Compound; Symmetry; Functional; Bulk modulus [GPa]; lab value
wurtzite LaN; -; r2SCAN meta-GGA; 89; LaN (Fm-3m): bulk modulus = 135.5 GPa (powder, high-pressure XRD)
Cu2VS4; P-42m; r2SCAN+rVV10; 29; -
Cr2Te2Se; R-3m; r2SCAN+rVV10; 37; -
rhombohedral Mn2O3; No. 148; r2SCAN+U; 177; Mn2O3 (Ia-3): bulk modulus = 169.1 GPa (powder, synchrotron X-ray diffraction in a diamond anvil cell)
hexagonal Ti2NiAs2; No. 194; r2SCAN meta-GGA; 144; -
rhombohedral Mg2Pd4InSb; No. 166; r2SCAN meta-GGA; 121; -
quadruple perovskite CaCu3Mn4O12; -; r2SCAN+U; 220; -
tetragonal ZrSnO4; No. 119; r2SCAN meta-GGA; 178; -